First-principles data

crystal & space group & case & theory & remark & result & experiment \\
\hline
monoclinic Mn₂Rh₂SbIn₃ & Pm, #6 & - & vdW-DF2 & - & DOS near EF (about ±0.4 eV) 0.691 states/eV per atom; max. atomic spin moment ms 3.291 Bohr magnetons & - \\
rock-salt BaSe & Fm3̄m, #225 & P = 0.5 GPa & PBE & without LO-TO splitting & top zone-centre optical mode 104 cm^-1 & BaSe (Fm-3m) at ambient pressure: highest zone-centre phonon 100 cm⁻¹ (infrared reflection TO mode) \\
CuAu-I ordered InGaAs2 & P-4m2 & - & PET-OMAD-S+D3(BJ) (machine-learned potential) & - & mean atomic volume 24.6 A^3/atom & - \\
rhombohedral NbW & R3̄m, #166 & - & WC & - & ΔHf 0.36 eV atom⁻¹ & - \\
hexagonal TiC & P6₃/mmc, #194 & - & SCAN & - & DOS near EF (about ±0.2 eV) 0.103 states/eV per atom & - \\
rutile SnO₂ & - & - & PBE+D3(BJ) & - & calculated minimum direct band gap 0.788 eV & band gap 3.54 eV (tetragonal, 300 K) \\
CS2 & Ima2 & - & PBEsol+D3 & - & calculated minimum direct band gap 1.830 eV & - \\
trigonal Ge₅C₇ & P3m1, #156 & (0001) biaxial strain, ε = -1% & r2SCAN+SOC & - & DOS near EF (about ±0.4 eV) 0.138 states/eV per atom & - \\
orthorhombic Mg₃HgSe₂Te₂ & Pmmm, #47 & - & PET-OMat-S (machine-learned potential) & without LO-TO splitting & top zone-centre optical mode 241 cm^-1 & - \\
monoclinic BiPb₂TaO₆ & C2/m, #12 & - & PET-OMat-S (machine-learned potential) & without LO-TO splitting & top zone-centre optical mode 722 cm^-1 & - \\
GaSb & - & at the lattice parameters of GaBi & PBE & - & bulk modulus K 27 GPa & unstrained GaSb (F-43m): bulk modulus 56.5 GPa \\
KNaSe & F-43m & - & r2SCAN & - & ΔHf -1.23 eV atom⁻¹ & - \\